{"compound": "3R-molybdenum(IV) telluride", "space_group": "R3m", "method": "optB88-vdW", "calculated band-gap energy [eV]": 0.81, "measured": "MoTe2 (2H): band gap = 1.0 eV (bulk, approximate value)"}
{"compound": "tetragonal LiYTe2", "space_group": "P4/mmm", "method": "vdW-DF-cx", "calculated band-gap energy [eV]": 0.00}
{"compound": "hexagonal ZrNiAl", "space_group": "P63/mmc", "method": "HSE06", "calculated band-gap energy [eV]": 0.00}
{"compound": "cubic RbKNaP", "space_group": "F-43m", "method": "PBEsol", "calculated band-gap energy [eV]": 0.93}
{"compound": "monoclinic BaMgPtO3", "space_group": "C2/m", "method": "HSE06", "calculated band-gap energy [eV]": 2.66}
{"compound": "triclinic In3Au6BiSb2", "space_group": "P1", "method": "mBEEF", "calculated band-gap energy [eV]": 0.00}
{"compound": "orthorhombic WPd2", "space_group": "Immm", "system": "biaxially strained by +3% in the (001) plane, cell otherwise fixed", "method": "HSE06", "calculated band-gap energy [eV]": 0.00}
{"compound": "rhombohedral ordered In0.25Ga0.75N", "space_group": "R3m", "system": "+1.5% [1-100]/[11-20] shear strain", "method": "HLE17", "calculated band-gap energy [eV]": 1.01, "measured": "In0.25Ga0.75N (alloy, wurtzite, P63mc): band gap = 2.71 eV (film, spectroscopic ellipsometry)"}